DFT results

According to r2SCAN+rVV10, monoclinic CaZrNI3 (space group P21/c, #14) has a density of 4.57 g/cm³, an energy above competing phases of 19 meV/atom and a cohesive energy of 4.61 eV/atom. According to DFT (r2SCAN), tetragonal BaMg2Sb2 (space group I4/mmm, #139) has a static dielectric constant of 26.8. At the DFT (r2SCAN) level, monoclinic RbTaO3 (space group C2/m) shows a volume of 16.7 Å³ per atom. Measurements on it find a volume of 16.53 Å³/atom (diffraction). According to DFT (r2SCAN), rhombohedral Ho2BeO3(CO3) (space group R32, #155) (remark: 4f moments left out) has a magnetic moment of 0.00 μB per atom. At the r2SCAN+rVV10 level, monoclinic AgInSiTe4 (space group Pc, #7) shows a formation energy of -0.23 eV per atom. According to the Bethe-Salpeter equation (on r2SCAN's bands), orthorhombic Rb2(NO2)Cl (space group Pmn21, #31) has a splitting between the lowest singlet and triplet excitons of 1077.4 meV and a binding energy of the lowest singlet exciton by the Bethe-Salpeter equation of 4.660 eV. At the DFT (r2SCAN) level, cubic perovskite SrGeO3 shows a computed Kane energy of the transition across the least direct gap of 5.33 eV and a computed height of the onset of absorption above the band gap of 0.79 eV. According to DFT-PBEsol, rhombohedral K2MoS2 (space group R-3, #148) has a density of 3.27 g/cm³. At the r2SCAN+rVV10 level, rhombohedral Li2MgZnN2 (space group R3m, #160) shows a magnetic moment of 0.00 μB per atom. At the DFT (r2SCAN) level, trigonal Zr2PTe2 (space group P-3m1, #164) shows a phonon-limited resistivity at 300 K along the best direction of 36.72 μΩ cm, a ratio of the highest to the lowest resistivity by direction of 21.89, a phonon-limited resistivity at 77 K by Ziman's formula in r2SCAN of 8.54 μΩ cm, a rise of the phonon-limited resistivity with temperature at 300 K in r2SCAN of 0.365 % per K, a Drude lifetime of the electrons at 300 K in r2SCAN of 7.8 fs and a plasma energy in r2SCAN of 3.42 eV. According to DFT (r2SCAN), BaAu2Sb2 (space group I4/mmm) has a formation energy of -0.58 eV per atom. At the DFT (r2SCAN) level, chalcopyrite CuAlSe2 (space group I-42d, #122) shows a formation energy of -0.75 eV per atom.